Simulation summary

Calculations on cubic Rb$_{2}$Se with r²SCAN yield a volume of 44 Å³/atom. In experiments on it, the volume is 42.97 Å³/atom (diffraction).
Calculations on L21 HfNi$_{2}$Al with PET-OMAD-S (machine-learned potential) yield a volume of 14 Å³/atom.
With PBE, we obtain for In$_{2}$AlN$_{3}$ [P$\bar{3}$m1] (uniaxial strain ∥ [0001]: +2.4%) a volume of 12 Å³/atom.
Calculations on AlBPSb [P3m1] (+1.6% uniaxial strain along [0001]) with MACE-MPA-0 (machine-learned potential) yield a volume of 20 Å³/atom.
Calculations on ordered Cd$_{0.5}$Zn$_{0.5}$Se [P3m1] with LDA yield a volume of 24 Å³/atom.
Calculations on Zr$_{2}$RuB [P6$_{3}$/mmc] with PET-MAD-S 1.6 (machine-learned potential) yield a volume of 17 Å³/atom.
Calculations on rutile IrO$_{2}$ with LDA yield a volume of 10 Å³/atom. When it is measured, the volume is 10.68 Å³/atom (diffraction).
Calculations on PtCu [P63/mmc] with PBEsol yield a volume of 15 Å³/atom.
With PBEsol, we obtain for Sc4Se3S [Pm-3m] a volume of 19 Å³/atom.
Calculations on AlB2-type VB2 [P6/mmm] with PBE yield a volume of 8 Å³/atom. As measured, it has a volume of 7.93 Å³/atom (295 K, diffraction).
Calculations on MgCd$_{5}$ [P$\bar{6}$2m] with PBEsol yield a volume of 21 Å³/atom.
With MACE-MPA-0 (machine-learned potential), we obtain for diamond-cubic Ge (under biaxial strain of +1.5% in the (001) plane) a volume of 24 Å³/atom. When unstrained Ge (Fd-3m) is measured, the volume is 22.63 Å³/atom (diffraction).
Calculations on TiTaMoAl [P4mm] with r²SCAN yield a volume of 16 Å³/atom.
Calculations on Heusler TaRu$_{2}$Ga with PBEsol yield a volume of 14 Å³/atom.
Calculations on Ti$_{2}$Cd [I4/mmm] (under biaxial strain of -0.8% in the (001) plane) with vdW-DF-C09 yield a volume of 18 Å³/atom. Experimentally, unstrained Ti2Cd (I4/mmm) has a volume of 18.36 Å³/atom (diffraction).
Calculations on HfPd$_{2}$Si$_{2}$ [I4/mmm] with LDA yield a volume of 15 Å³/atom.
Calculations on NaTl-type LiZn [Fd-3m] with PBE yield a volume of 14 Å³/atom. In the lab, it shows a volume of 15.14 Å³/atom (diffraction).
With PET-OMAD-S (machine-learned potential), we obtain for KLiS [F-43m] a volume of 25 Å³/atom.
Calculations on ε-ZrH$_{2}$ [I4/mmm] (under 10 GPa pressure) with r²SCAN yield a volume of 9 Å³/atom. Measurements on ZrH2 (I4/mmm) at ambient pressure find a volume of 9.13 Å³/atom (diffraction).
With PBEsol, we obtain for NbIr3 [Pm-3m] a volume of 15 Å³/atom. Measurements on NbIr3 (Pm-3m) find a volume of 14.75 Å³/atom (diffraction).
With r²SCAN, we obtain for Rb2PtGe2 [P-3m1] a volume of 42 Å³/atom.
Calculations on rhombohedral KNbO3 [R3m] (-0.5% uniaxial strain along [0001]) with PET-OMAD-S (machine-learned potential) yield a volume of 13 Å³/atom. As measured, unstrained KNbO3 (P4mm) has a volume of 12.98 Å³/atom (diffraction).
Calculations on TiMo$_{2}$ [I4/mmm] with r²SCAN yield a volume of 16 Å³/atom.
With PET-MAD-S 1.6 (machine-learned potential), we obtain for rocksalt BaSe (under biaxial strain of +0.5% in the (001) plane) a volume of 37 Å³/atom. In experiments on unstrained BaSe (Fm-3m), the volume is 35.94 Å³/atom (diffraction).
With rev-vdW-DF2, we obtain for NaCl-type LaSe a volume of 28 Å³/atom. Experimentally, it has a volume of 27.65 Å³/atom (diffraction).
Calculations on RhCuAl$_{2}$ [P3m1] with PET-MAD-S 1.6 (machine-learned potential) yield a volume of 14 Å³/atom.
With EAM (force field), we obtain for Zr2Ni [I4/mcm] (at 1.5 GPa) a volume of 18 Å³/atom. In experiments on Zr2Ni (I4/mcm) at ambient pressure, the volume is 18.32 Å³/atom (diffraction).
Calculations on A-type La$_{2}$O$_{3}$ (uniaxial strain ∥ [0001]: -3.6%) with PBEsol yield a volume of 16 Å³/atom. Measurements on unstrained La2O3 (Ia-3) find a volume of 18.62 Å³/atom (diffraction).
Calculations on BAlP$_{2}$ [R3m] with LDA yield a volume of 16 Å³/atom.
Calculations on MgZn2Se3 [I-4m2] with PBE+D4 yield a volume of 24 Å³/atom.
Calculations on cubic TiC (under 6 GPa pressure) with MEAM (force field) yield a volume of 11 Å³/atom. In the lab, TiC (Fm-3m) at ambient pressure shows a volume of 10.13 Å³/atom (diffraction).
Calculations on RuGe$_{2}$ [I4/mmm] with r²SCAN yield a volume of 15 Å³/atom.